* RuLaKO4 in I4mm, +1.5% equibiaxial strain in (001): SevenNet-0 (machine-learned potential) V/N 14.4 Å^3/atom
* clinoenstatite (MgSiO3) in P2_1/c, +0.8% equibiaxial strain in (010): r²SCAN first-shell O bond distance (max.) 1.683 angstrom, lattice strain perpendicular to the (010) planes -0.591 %
* MgO in Fm-3m, at 20 GPa: GGA-PBE V/N 8.6 Å^3/atom; vs expt.: MgO (Fm-3m) at ambient pressure: volume 9.33 Å³/atom (diffraction)
* TiZnLi2H8 in P-1: GGA-PBEsol first-shell H bond distance (max.) 2.332 angstrom